DFT results

| crystal | space group | case | experiment | method | remark | result |
|---|---|---|---|---|---|---|
| L11 PdAg | R-3m, No. 166 | - | - | r²SCAN | - | electron-phonon resistivity at 300 K 3 μΩ·cm |
| Ni2Ge | P63/mmc, No. 194 | (0001) plane strained biaxially by -1% | - | LDA | - | atomic volume 11 Å3/atom |
| scheelite-type LuVO4 | I41/a, No. 88 | (110) plane strained biaxially by -0.5% | - | PBEsol | - | lowest optical phonon frequency at Γ (imaginary shown as negative) 111.5 cm^-1; direction-averaged optical dielectric constant 5.362; long-wavelength index of refraction (isotropic average) 2.316 |
| FeIr2Rh | I-4m2, No. 119 | - | - | PBEsol | - | lowest optical phonon frequency at Γ (imaginary shown as negative) 137.7 cm^-1 |
| Y5C | R-3m, No. 166 | cell parameters taken from La5C | - | r2SCAN+D3(BJ) | - | lowest optical phonon frequency at Γ (imaginary shown as negative) 21.58 cm^-1 |
| Y2MgAl | P4/mmm, No. 123 | - | - | HSE12s | - | atomic volume 25 Å3/atom |
| TiRhPtIn | I-4m2 | - | - | r²SCAN | - | density 12.06 g/cc; average nearest-neighbour interatomic distance 2.782 Å; lattice parameter a 4.113 Å; lattice parameter c 7.495 Å; average distance from the Ti site to its 12 nearest neighbors 2.824 Å |
| Ti6N2O | P-31m, No. 162 | - | - | r²SCAN | - | formation energy from the elements -1.6 eV per atom |
| MoF5 | C2/c, No. 15 | - | MoF5 (C2/m): volume 14.65 Å³/atom (diffraction) | BEEF-vdW | - | atomic volume 15 Å3/atom |
| MgPd2Zn3 | P6/mmm | - | - | LDA | without LO-TO splitting | highest Γ-point phonon frequency 340 cm^-1 |
| Cs3NaMoWO8 | P3m1 | -1% biaxial strain in the (0001) plane | - | r²SCAN | - | E_strain 0.871 meV atom⁻¹; ⟨σ∥⟩ (tension positive) -0.689 GPa |
| Mg3Hg2Se5 | I-4m2 | - | - | SCAN | - | atomic volume 27 Å3/atom |